Computed values

[DFT (PBEsol)] fergusonite lanthanum niobate: volume = 13.6 Å³/atom; vs measured: volume 13.95 Å³/atom (diffraction)
[PET-MAD-S 1.6 (machine-learned potential)] monoclinic Ir3Te5Se (Cm, #8): volume = 23.6 Å³/atom
[DFT-LDA] tetragonal MnNiZn2 (P4/mmm, #123): volume = 11.6 Å³/atom
[PET-OMAD-S (machine-learned potential)] trigonal Mg2SSe (P3m1, #156): volume = 24.3 Å³/atom